Calculated properties

CsCu<sub>3</sub>O<sub>2</sub> in P-3m1 by HSE → average volume per atom 22.6 Å3/atom [experiment: volume = 21.65 Å³/atom (diffraction)]
Ti<sub>2</sub>PdSb<sub>3</sub> in P-4m2 by r²SCAN → average volume per atom 20.3 Å3/atom
half-Heusler LiMgSb in F-43m by r²SCAN → average volume per atom 24.3 Å3/atom
Ti<sub>3</sub>N<sub>2</sub>H in Immm by r²SCAN → average volume per atom 9.4 Å3/atom
CsTaO<sub>2</sub>(OH)<sub>2</sub> in Ama2 by r²SCAN → average volume per atom 12.3 Å3/atom
Pb<sub>2</sub>GeS<sub>3</sub> in P2<sub>1</sub>/m by r²SCAN+rVV10 → average volume per atom 27.6 Å3/atom
HfCl in R-3m by rev-vdW-DF2 → average volume per atom 21.7 Å3/atom
Sr<sub>3</sub>Rh<sub>4</sub>Sn<sub>4</sub> in I-43m by r²SCAN → average volume per atom 24.2 Å3/atom